Simulation summary

MACE-MPA-0 (machine-learned potential) run on Ga2AlP2Sb (P3m1) finished: ΔHf = -0.3 eV/atom
DFT-LDA run on CaLi2 (I4/mmm) finished: ΔHf = 0.0 eV/atom; vs measured: CaLi2 (P63/mmc): formation enthalpy = -8.099 kJ/mol (solution calorimetry in liquid Al)
SCAN run on orthorhombic zirconium titanium oxide Zr3TiO8 (Pmm2) (remark: doubtful: it includes the strain energy of another functional's geometry) finished: ΔHf = -3.6 eV/atom
r²SCAN run on tetragonal strontium hafnium zirconium oxide Sr2HfZrO6 (P4/mmm) (remark: doubtful: it includes the strain energy of another functional's geometry) finished: ΔHf = -3.7 eV/atom
PET-OMat-S (machine-learned potential) run on Pb2NCl (P-4m2) finished: ΔHf = 0.0 eV/atom
rev-vdW-DF2 run on rhombohedral CdBa2B6O12 (R-3) (remark: doubtful: it includes the strain energy of another functional's geometry) finished: ΔHf = -2.7 eV/atom
PET-OMat-S (machine-learned potential) run on monoclinic titanium platinum sulfide TiPtS4 (P2/m) (remark: doubtful: it includes the strain energy of another functional's geometry) finished: ΔHf = -0.7 eV/atom
optB86b-vdW run on tetragonal SnPb2GeF8 (P4mm) (remark: doubtful: it includes the strain energy of another functional's geometry) finished: ΔHf = -2.4 eV/atom
GGA-PBE run on trigonal Sb2AlP2As (P3m1) finished: ΔHf = 0.0 eV/atom
GGA-PBEsol run on Ti4C3N (R-3m) finished: ΔHf = -1.2 eV/atom
DFT-LDA run on orthorhombic SiZr2TiO8 (Pmm2) finished: ΔHf = -3.3 eV/atom
optB88-vdW run on Ta2WMoS8 (Cm) (remark: doubtful: it includes the strain energy of another functional's geometry) finished: ΔHf = -1.1 eV/atom
GGA-PBE run on Co2SeS (P-6m2) finished: ΔHf = -0.2 eV/atom
PBE+U run on hexagonal KSi3VO9 (P-6c2) finished: ΔHf = -2.9 eV/atom
RPBE run on hexagonal zinc indium scandium oxide Zn2InScO5 (P63/mmc) (remark: doubtful: it includes the strain energy of another functional's geometry) finished: ΔHf = -1.9 eV/atom
GGA-PBE run on MnCoTi2O6 (R3) (remark: not the ground state; doubtful: it includes the strain energy of another functional's geometry) finished: ΔHf = -2.4 eV/atom
GGA-PBEsol run on cubic thallium chloride TlCl (Pm-3m) finished: ΔHf = -1.0 eV/atom; vs measured: formation enthalpy = -204 kJ/mol (cubic, 298 K)
PET-OMat-S+D3(BJ) (machine-learned potential) run on monoclinic CdSCl (P21/m) finished: ΔHf = -0.8 eV/atom
DFT-LDA run on tetragonal barium lanthanum carbide BaLaC12 (P4/mmm) (remark: doubtful: it includes the strain energy of another functional's geometry) finished: ΔHf = 1.6 eV/atom
GGA-PBE run on tetragonal lanthanum aluminum sulfide LaAlS3 (I-4m2) finished: ΔHf = -1.5 eV/atom
RPBE run on Ge3TiO8 (Cmmm) finished: ΔHf = -1.3 eV/atom
RPBE run on TaWCo6 (P-6m2) (remark: doubtful: it includes the strain energy of another functional's geometry) finished: ΔHf = -0.1 eV/atom
PET-MAD-S 1.6 (machine-learned potential) run on CuGaTe2 (R-3m) finished: ΔHf = -0.1 eV/atom; vs measured: CuGaTe2 (I-42d): formation enthalpy = -168.2 kJ/mol
GGA-PBE run on trigonal BiK3SbCl9 (P3m1) finished: ΔHf = -1.4 eV/atom
SCAN run on hexagonal Ru-Hg-Pb compound Ru4HgPb (P-6m2) (remark: doubtful: it includes the strain energy of another functional's geometry) finished: ΔHf = 0.8 eV/atom
PBE+U run on Sr3TiFeO6 (R-3c) finished: ΔHf = -3.0 eV/atom
SevenNet-l3i5 (machine-learned potential) run on LaLuAl2O6 (R32) finished: ΔHf = -3.3 eV/atom
rev-vdW-DF2 run on orthorhombic Ge3SO6 (Cmcm) finished: ΔHf = -1.3 eV/atom
DFT-LDA run on trigonal PbSi7C8 (P3m1) (remark: doubtful: it includes the strain energy of another functional's geometry) finished: ΔHf = 0.1 eV/atom
PBE+U run on tetragonal CoTl2P2O7 (P-421m) finished: ΔHf = -2.2 eV/atom
GGA-PBE run on monoclinic WNb2CN2 (Cm) finished: ΔHf = -0.8 eV/atom
BLYP run on Co5Ag6Ni (P3m1) (remark: doubtful: it includes the strain energy of another functional's geometry) finished: ΔHf = 0.3 eV/atom